CoNi₃TaZr (space group #9)
functional: PBEsol
volume: 12.9 Å³/atom

CdCr2VO6 (space group R3), R3 order with 12% unlike pairs
functional: PBEsol
volume: 10.2 Å³/atom

Br₂ISc (space group #12), -1.2% biaxial strain parallel to (001)
functional: PET-MAD-S 1.6+D3(BJ) (machine-learned potential)
volume: 32.5 Å³/atom

Al₃Cu₆NbTi₂ (space group #123), -0.5% biaxial strain parallel to (001)
functional: PET-OMat-S (machine-learned potential)
volume: 13.9 Å³/atom

NiTi₈ (space group #139)
functional: r2SCAN
volume: 16.2 Å³/atom

Ni₂Sc₂Zn (space group #71)
functional: SOGGA
volume: 15.3 Å³/atom

Sb4S3Se2Te (space group P3m1), +1.5% uniaxial strain along [1-100]
functional: rev-vdW-DF2
volume: 27.4 Å³/atom

Al₂Ga₂NP₃ (space group #156), -1.5% [0001] uniaxial strain
functional: MACE-MPA-0 (machine-learned potential)
volume: 18.1 Å³/atom

Ag₆Cu (space group #148)
functional: PBEsol
volume: 16.0 Å³/atom

O₇Sc₂Ti₂ (space group #227), at 16 gigapascals
functional: r2SCAN
volume: 10.1 Å³/atom

Cd3Hg4SSe6 (space group Cm)
functional: r2SCAN
volume: 28.8 Å³/atom

AgCa₄O₅ (space group #87)
functional: PBEsol
volume: 13.3 Å³/atom

CoNi₆Si₇ (space group #123), -1% biaxial strain parallel to (100)
functional: HSE06
volume: 10.8 Å³/atom

BiY (space group #221)
functional: MS2
volume: 28.5 Å³/atom

Zr8Cu2FeNi (space group P422)
functional: SevenNet-l3i5 (machine-learned potential)
volume: 19.0 Å³/atom

Lu₃NZn (space group #123)
functional: r2SCAN
volume: 19.1 Å³/atom

Ag₃Ta (space group #187)
functional: TM
volume: 17.1 Å³/atom

Al₂Ba₃GeSi (space group #44)
functional: PET-OMat-S (machine-learned potential)
volume: 32.1 Å³/atom

CoPtNi6Si8 (space group Pm), -1% biaxial strain in the (001) plane
functional: PET-OMat-S (machine-learned potential)
volume: 12.4 Å³/atom

NO₂YZr (space group #24), at 4 gigapascals
functional: r2SCAN
volume: 13.1 Å³/atom

ScRhGe (space group P-62m)
functional: r2SCAN+rVV10
volume: 16.3 Å³/atom

GeHfTi (space group #129)
functional: SCAN+rVV10
volume: 17.3 Å³/atom

MoFeIr2 (space group P4/mmm), -2.4% uniaxial strain along [001]
functional: optB86b-vdW
volume: 13.4 Å³/atom

Au₃Cu₂Sn (space group #65)
functional: PET-MAD-S 1.6 (machine-learned potential)
volume: 16.5 Å³/atom

Al₅Ga₂P₇ (space group #160), -1% [112̄0] uniaxial strain
functional: HSE06
volume: 20.3 Å³/atom

NNbO₂Sr (space group #123)
functional: revPBE0
volume: 13.2 Å³/atom

PbGe2Si5 (space group Pmm2), -1.2% uniaxial strain along [001]
functional: r2SCAN
volume: 22.7 Å³/atom

Au₂CaIn₂Sr (space group #164)
functional: OFR2
volume: 24.9 Å³/atom

h-BN, -1.2% [11̄00] uniaxial strain
functional: r2SCAN+rVV10
volume: 8.8 Å³/atom
experiment: unstrained BN (P63/mmc): volume = 9.04 Å³/atom (diffraction)

AsGePSnZn (space group #1), -1% biaxial strain parallel to (001)
functional: PET-OMAD-S (machine-learned potential)
volume: 21.2 Å³/atom

Al₇Mo₆ (space group #166)
functional: PBEsol
volume: 14.6 Å³/atom

Co₂MnNi₈ (space group #12)
functional: MEAM (force field)
volume: 11.1 Å³/atom